DFT results

DFT-LDA predicts that tetragonal ZnNi (+1.5% [100] uniaxial strain) has an electronic DOS in a window of about ±0.2 eV centered on the Fermi energy of 0.303 states/eV per atom.
MACE-MPA-0 (machine-learned potential) gives NiFeSi₂O₆ (R3̄) (ε_biax = -1% in the (0001) plane) an energy relative to the unstrained structure of 1.964 meV/atom and an average in-plane normal stress (+ tensile, − compressive) of -2.899 GPa.
rigid-ion Morse (force field) predicts that TiSnBa₂O₆ (P4/mmm) (ε_biax = +0.8% in the (001) plane) has a volume per atom of 13.5 Å^3/atom.
DFT (PBEsol) gives ordered In₀.₅Sc₀.₂₅Al₀.₂₅N (Pm) an average of the 4 shortest interatomic distances from the Sc site of 2.095 Å.
SevenNet-l3i5 (machine-learned potential) predicts that B1 niobium carbide has a volume per atom of 11.4 Å^3/atom. In the lab, it shows a volume of 11.16 Å³/atom (diffraction).
MACE-MPA-0 (machine-learned potential) gives Hf3Cr3C4 (P3m1) (remark: without LO-TO splitting) a highest-frequency Γ mode without LO–TO splitting of 556 cm⁻¹.
MACE-MPA-0 (machine-learned potential) predicts that ordered PbZr₀.₅Ti₀.₅O₃ (Pmm2) (ε_biax = +0.75% in the (010) plane) (remark: doubtful: it relaxed to a cell whose proportions differ from the given one's by over 8%) has an energy relative to the unstrained structure of 0.593 meV/atom and an average in-plane normal stress (+ tensile, − compressive) of 0.841 GPa.
DFT (PBEsol) predicts that iron(II,III) oxide (Fe₃O₄) (Fd3̄m) (under biaxial strain of +1.6% in the (110) plane, other dimensions fixed) (remark: not the ground state) has a mean nearest-neighbour distance of 1.936 Å, a min. O–1NN distance of 1.930 Å and a d_max from O to its first coordination shell of 1.949 Å.
MACE-MPA-0 (machine-learned potential) gives MoNiSi (F-43m) (on the lattice of TaNiSi) a lowest optical phonon frequency at Γ (imaginary shown as negative) of 158.8 cm⁻¹.
DFT (PBEsol) predicts that 3C-silver has a volume per atom of 16.6 Å^3/atom. Experimentally, it has a volume of 17.05 Å³/atom (293 K, diffraction).
DFT (PBEsol) predicts that MnMg₄O₅ (I4/mmm) has a net spin moment of 0.47 μ_B/atom.
DFT (PBE) gives IrCo (Pm) an electronic DOS in a window of about ±0.2 eV centered on the Fermi energy of 1.349 states/eV per atom, an electron spin polarization in an energy window around E_F of -14.16 % and a maximum spin magnetic moment on a single atom of 1.682 Bohr magnetons.
DFT-LDA gives ordered Hf₀.₇₅Ti₀.₂₅O₂ (P4̄3m) (remark: doubtful) a direction-averaged hole mass m_h (harmonic mean) of 2.529 m0.
DFT (PBE) gives B2 cobalt aluminide (at 6 gigapascals) (remark: doubtful) an average v_F of 3.043 10⁵ m/s.
SevenNet-l3i5 (machine-learned potential) gives LiRuIn2 (Fm-3m) a ΔE_f of -0.16 eV per atom.
DFT (PBEsol) gives Pd₃PtGe₂Si₂ (Pm) (+4.5% shear, axes [010] and [001]) a theoretical electronic band gap of 0.00 eV.